Simulation summary

[PBE+D3(BJ)] GeSc2Se2Te2 [R-3m], at 4 GPa: cell volume per atom = 24.3 Å3/atom
[r2SCAN+rVV10] Ga5AlP6 [R3]: cell volume per atom = 20.2 Å3/atom
[LAK] Pd, -2% biaxial strain in the (001) plane: cell volume per atom = 16.2 Å3/atom [observed: unstrained Pd (Fm-3m): volume = 14.75 Å³/atom (diffraction)]
[MACE-MPA-0 (machine-learned potential)] Ba2ZrSnO6 [P4/mmm], -2.4% biaxial strain in the (001) plane: cell volume per atom = 14.6 Å3/atom
[PET-OMat-S (machine-learned potential)] Ba2Hf2As3Br3 [P-6m2]: cell volume per atom = 29.2 Å3/atom
[MACE-MPA-0 (machine-learned potential)] ScAlO3 [R3c], at 6 GPa: cell volume per atom = 9.7 Å3/atom [observed: ScAlO3 (Pnma) at ambient pressure: volume = 9.30 Å³/atom (293 K, diffraction)]
[SevenNet-0 (machine-learned potential)] In2ScAlN4 [R3m]: cell volume per atom = 11.6 Å3/atom
[MACE-MPA-0+D3(BJ) (machine-learned potential)] ordered Si0.5Sn0.5 [Imm2]: cell volume per atom = 26.5 Å3/atom
[PET-OMAD-S (machine-learned potential)] Ta5NbSb2 [P-4m2], +1% biaxial strain in the (001) plane: cell volume per atom = 18.2 Å3/atom
[r2SCAN] AuSn8Sb [C222], at 4 GPa: cell volume per atom = 25.8 Å3/atom
[PBEsol] Mg5Ag [R32]: cell volume per atom = 20.4 Å3/atom
[PBE] HfWTi3C5 [R3m], -1% biaxial strain in the (0001) plane: cell volume per atom = 10.5 Å3/atom
[MACE-MPA-0 (machine-learned potential)] γ-La, at 1 GPa: cell volume per atom = 37.0 Å3/atom [observed: La (Fm-3m) at ambient pressure: volume = 37.03 Å³/atom (diffraction)]
[PET-OMat-S (machine-learned potential)] HfAuGa [P-6m2], +1.5% biaxial strain in the (0001) plane: cell volume per atom = 18.3 Å3/atom
[MACE-MPA-0 (machine-learned potential)] PbPd3Se4 [Pmmm]: cell volume per atom = 25.6 Å3/atom
[WC] D023 HfAl3: cell volume per atom = 16.8 Å3/atom